DFT results

PET-MAD-S 1.6 (machine-learned potential) gives Al$_{3}$In$_{4}$P$_{5}$As$_{2}$ [R3m] (+3% uniaxial deformation along [11$\bar{2}$0]) a V/N of 24.4 Å^3/atom. r²SCAN gives FeSc$_{4}$SeS$_{2}$ [P2/m] a V/N of 18.8 Å^3/atom. MACE-MPA-0 (machine-learned potential) gives Cu$_{2}$Au$_{3}$ [R$\bar{3}$m] a V/N of 16.0 Å^3/atom. r²SCAN predicts that Ag$_{3}$PO$_{4}$ [Pnma] has a V/N of 13.9 Å^3/atom. Experiment gives Ag3PO4 (P-43n) a volume of 13.68 Å³/atom (diffraction). PET-OMat-S (machine-learned potential) gives Pt$_{4}$Zr$_{2}$HfGe$_{4}$ [Immm] a V/N of 17.5 Å^3/atom. PET-MAD-S 1.6+D3(BJ) (machine-learned potential) gives Au$_{2}$RbAs [Cmcm] a V/N of 29.8 Å^3/atom. r²SCAN gives AuTiB [P$\bar{3}$m1] a V/N of 13.1 Å^3/atom. GAM predicts that Mg2TiO4 [Imma] has a V/N of 11.1 Å^3/atom.